Formula & Symmetry & Case & Functional & Result & lab value \\
\hline
Br6 Mg1 Sb1 Tl1 & P312, No. 149 & - & DD-RSH-CAM & calculated smallest direct gap 4.232 eV & - \\
Al2 Ca1 Te4 & I422, No. 97 & - & DFT (PBEsol) & calculated smallest direct gap 1.384 eV & - \\
O9 Pb2 Sn1 Zr3 & P4/mmm, No. 123 & - & PBE0@PBE & calculated smallest direct gap 3.829 eV & - \\
C$_{20}$H$_{28}$F$_{2}$O$_{4}$ & P2$_{1}$/c, No. 14 & - & r2SCAN+D3(BJ) & calculated smallest direct gap 4.392 eV & - \\
C$_{3}$H$_{6}$MoN$_{2}$O$_{6}$ & P2$_{1}$/m, No. 11 & - & evGW0@r2SCAN & calculated smallest direct gap 6.072 eV & - \\
Fr9 P2 Sb1 & Immm, No. 71 & - & HSE06 hybrid DFT & calculated smallest direct gap 0.745 eV & - \\
BeCd3Se2Te2 & Pmm2 & on the lattice of BeZn3Se2Te2 & TASK & calculated smallest direct gap 2.454 eV & - \\
Ge1 Nb2 O6 & C2/c, No. 15 & - & evGW0@r2SCAN & calculated smallest direct gap 3.468 eV & - \\
Cd2 Pb1 Se3 & P3m1, No. 156 & - & HSE06 hybrid DFT & calculated smallest direct gap 1.886 eV & - \\
InS (indium monosulfide) & Pnnm, No. 58 & +3% strain along [100], no Poisson relaxation & HSE06 hybrid DFT & calculated smallest direct gap 2.675 eV; energy relative to the unstrained cell 0.562 meV/atom; uniaxial stress, positive in tension 0.292 GPa & unstrained InS (orthorhombic, Pnnm): smallest direct gap = 2.58 eV (single crystal, 10 K, optical absorption) \\
C$_{24}$H$_{15}$AsF$_{6}$O$_{8}$S$_{8}$ & P-1, No. 2 & - & HISS+SOC & calculated smallest direct gap 0.230 eV & - \\
Sb3 Sc1 Se4 Te2 & Cm, No. 8 & uniaxially strained by -3% along [010] & HSE06+D3 & calculated smallest direct gap 1.194 eV & - \\